{"formula": "Hg4Se2STe", "sg": "Pm, No. 6", "xc": "HISS", "volume [Å³ per atom]": 29.3}
{"formula": "Cd5BeS4Se2", "sg": "Pmm2, No. 25", "xc": "DFT (PBEsol)", "bulk modulus B0 [GPa]": 61}
{"formula": "Al5N2P3", "sg": "R3m, No. 160", "case": "uniaxial [11-20] strain of -1.6%", "xc": "PET-OMAD-S (machine-learned potential)", "lowest Γ-point phonon frequency excluding acoustic modes (imaginary reported as negative) [cm⁻¹]": 66.01}
{"formula": "strontium lanthanum niobium oxide (Sr2LaNbO6)", "sg": "Fm-3m, No. 225", "xc": "DFT (PBEsol)", "lowest Γ-point phonon frequency excluding acoustic modes (imaginary reported as negative) [cm⁻¹]": -210.8, "mean high-frequency relative permittivity": 4.673, "directionally averaged long-wavelength refractive index": 2.162, "extraordinary minus ordinary refractive index": 0.000}
{"formula": "intermetallic LuScZnIn", "sg": "I4/mmm, No. 139", "case": "(110)-plane biaxial strain: -1.5%", "xc": "r2SCAN meta-GGA", "volume [Å³ per atom]": 21.2}
{"formula": "Mg4HfSiO8", "sg": "F-43m, No. 216", "xc": "DFT (PBEsol)", "bulk modulus B0 [GPa]": 156}
{"formula": "Ge4C", "sg": "R3m, No. 160", "xc": "MACE-MPA-0 (machine-learned potential)", "remark": "without LO-TO splitting", "highest phonon wavenumber at q = 0 (without LO–TO splitting) [cm⁻¹]": 506}
{"formula": "manganese cadmium zinc oxide (MnCdZnO3)", "sg": "P-3m1, No. 164", "xc": "HSE06 hybrid DFT", "remark": "not the ground state", "volume [Å³ per atom]": 11.2}
{"formula": "aluminum nitride (AlN)", "sg": "Fm-3m, No. 225", "case": "+2.4% equibiaxial strain in (001), other strain components zero", "xc": "PET-OMat-S (machine-learned potential)", "total energy per atom referenced to zero strain [meV atom⁻¹]": 16.05, "average in-plane stress (tensile positive) [GPa]": 12.30}
{"formula": "intermetallic Pt2CuGa", "sg": "Fm-3m, No. 225", "xc": "HSE06 hybrid DFT", "calculated Eg [eV]": 0.00}
{"formula": "In3AlN2P2", "sg": "Cm, No. 8", "xc": "DFT (PBEsol)", "formation energy per atom [eV/atom]": -0.16}
{"formula": "ScPdCu", "sg": "I4mm", "xc": "PET-MAD-S 1.6 (machine-learned potential)", "volume [Å³ per atom]": 15.8}
{"formula": "Ba2TiSnO6", "sg": "Fm-3m", "case": "at 6 GPa", "xc": "rigid-ion Morse (force field)", "volume [Å³ per atom]": 12.9}
{"formula": "intermetallic Zr2FePd", "sg": "P4/mmm, No. 123", "xc": "r2SCAN meta-GGA", "lattice parameter along the a axis [Å]": 3.271, "length of lattice vector c [Å]": 6.574, "density [g/cm³]": 8.137, "mean nearest-neighbour (NN) spacing [Å]": 2.810, "average distance between Zr and its 13 nearest neighbours [Å]": 2.991}
{"formula": "Au2Te2S", "sg": "C2/m, No. 12", "xc": "r2SCAN+SOC", "volume [Å³ per atom]": 28.3}
{"formula": "chalcopyrite CuGaSe2", "xc": "PBE0", "volume [Å³ per atom]": 22.1, "measured": "volume 21.76 Å³/atom (293 K, diffraction)"}
{"formula": "ReMoSSe3", "sg": "P3m1, No. 156", "xc": "HSE06+D3(BJ)", "density of states within about 0.2 eV of the Fermi energy [states/eV per atom]": 0.347, "shear modulus (VRH average) [GPa]": 50.88, "E_Hill [GPa]": 121.3, "elastic constant C11 [GPa]": 179.9, "elastic constant C12 [GPa]": 13.12, "elastic constant C13 [GPa]": 33.75}
{"formula": "intermetallic RuZnGa2", "sg": "P4/mmm, No. 123", "xc": "AM05", "volume [Å³ per atom]": 13.8}
{"formula": "intermetallic Ta8Al", "sg": "I4/mmm, No. 139", "xc": "BEEF-vdW", "remark": "without LO-TO splitting", "highest phonon wavenumber at q = 0 (without LO–TO splitting) [cm⁻¹]": 296}
{"formula": "intermetallic SrCu2Al3", "sg": "P6/mmm, No. 191", "xc": "BEEF-vdW", "volume [Å³ per atom]": 18.4}
{"formula": "wurtzite CdS", "sg": "P6_3mc, No. 186", "case": "[0001], [1-100] shear strain component = +0.75%", "xc": "r2SCAN meta-GGA", "remark": "without LO-TO splitting", "highest phonon wavenumber at q = 0 (without LO–TO splitting) [cm⁻¹]": 297, "measured": "CdS (F-43m): highest zone-centre phonon 246 cm⁻¹ (film, 4.1 nm, 100 K, in situ resonant Raman)"}
{"formula": "InBr2I", "sg": "C2/m", "xc": "rev-vdW-DF2", "volume [Å³ per atom]": 36.1}
{"formula": "TlHS", "sg": "P-1, No. 2", "xc": "HSE06+D3(BJ)", "maximum phonon frequency at Γ (simulation cell) [cm⁻¹]": 4278}
{"formula": "intermetallic TaRhNiCu", "sg": "I-4m2, No. 119", "xc": "DFT (PBEsol)", "lowest Γ-point phonon frequency excluding acoustic modes (imaginary reported as negative) [cm⁻¹]": 148.8, "phonon-limited basal-plane resistivity at 300 K [uOhm cm]": 15.42, "e-ph resistivity at 300 K (I ∥ c) [uOhm cm]": 7.886, "electron-phonon coupling strength λ": 0.213, "electronic mean free path ℓ at 300 K [nm]": 9.928}
{"formula": "gadolinium tin nitride (GdSnN)", "sg": "P4/nmm, No. 129", "case": "at 0.5 GPa", "xc": "HSE06 hybrid DFT", "lowest Γ-point phonon frequency excluding acoustic modes (imaginary reported as negative) [cm⁻¹]": 21.38}
{"formula": "AgH3NBr", "sg": "P21/m", "xc": "r2SCAN+D3(BJ)", "remark": "doubtful: it includes the strain energy of another functional's geometry", "formation energy per atom [eV/atom]": -0.47}
{"formula": "Ti6GeSi2", "sg": "P-62m, No. 189", "xc": "DFT-LDA", "formation energy per atom [eV/atom]": -0.71}
{"formula": "tantalum niobium molybdenum phosphide (Ta2Nb2MoP5)", "sg": "P-6m2, No. 187", "xc": "DFT (PBEsol)", "elastic constant C33 [GPa]": 441.8, "elastic constant C44 [GPa]": 202.7, "ν (Hill average)": 0.240, "vL (polycrystal) [km/s]": 6.704, "polycrystalline shear wave velocity [km/s]": 3.923, "θD^el [K]": 522.4}
{"formula": "tantalum niobium molybdenum carbide (Ta2NbMoC3)", "sg": "R3m, No. 160", "xc": "r2SCAN meta-GGA", "formation energy per atom [eV/atom]": -0.49}
{"formula": "zinc lead oxide (ZnPb3O4)", "sg": "Pmm2, No. 25", "xc": "DFT-LDA", "remark": "without LO-TO splitting", "highest phonon wavenumber at q = 0 (without LO–TO splitting) [cm⁻¹]": 527}
{"formula": "copper silicide (Cu2Si)", "sg": "R-3m, No. 166", "xc": "HISS", "density of states within about 0.2 eV of the Fermi energy [states/eV per atom]": 0.173}
{"formula": "Sc4In2AsTe", "sg": "Cmmm, No. 65", "xc": "r2SCAN meta-GGA", "formation energy per atom [eV/atom]": -0.79}